crystal	space group	case	theory	remark	electronic permittivity	lab value
Sr₂CuO₂Br₂	I4/mmm, tetragonal	geometry from r2SCAN+U with rVV10 dispersion	r2SCAN+U+rVV10 with independent particles and r2SCAN+U+rVV10's gap	-	4.61	-
cubic gallium arsenide	-	r2SCAN-optimized structure	r2SCAN with independent particles and G0W0's gap	-	10.4	electronic permittivity = 10.9 (cubic)
(NH₄)₆Sb₄(SO₄)₃F₁₂	P3, trigonal	-	BLYP	it relaxed far from the starting structure	2.44	-
antiferroelectric orthorhombic lead hafnate	-	-	HSE06+D3	-	5.24	-
HgIn2Te4	I-42m	on the r2SCAN+rVV10 structure	GGA-PBEsol	on the structure from r²SCAN+rVV10	12.0	electronic permittivity = 8.57 (defect stannite, single crystal, in the basal plane, 300 K, infrared reflectivity)
barium sulfate	Pnma, orthorhombic	-	B3LYP	-	2.58	-
cubic BAs	F-43m	-	GGA-PBEsol	-	9.87	-
CsCl-type CsI	Pm-3m	-	r2SCANh	-	3.04	electronic permittivity = 3 (CsCl type, infrared reflectivity oscillator fit)
Ag₆Mo₁₀O₃₃	P1̄, triclinic	-	revPBE	it relaxed far from the starting structure	3.38	-
orthoferrite TbFeO₃	-	structure relaxed with r2SCAN+D3	HSE	on the structure from r²SCAN+D3	5.01	electronic permittivity = 4.79 (orthorhombic perovskite, single crystal, along b, 300 K, infrared reflectivity fit)
chalcopyrite zinc silicon phosphide	I4̄2d, tetragonal	-	GGA-PBEsol	-	10.8	electronic permittivity = 9.26 (in the basal plane, 300 K, infrared reflectivity)
lithium gallate	Pna2₁, orthorhombic	-	revPBE	-	3.30	electronic permittivity = 3.05 (along a)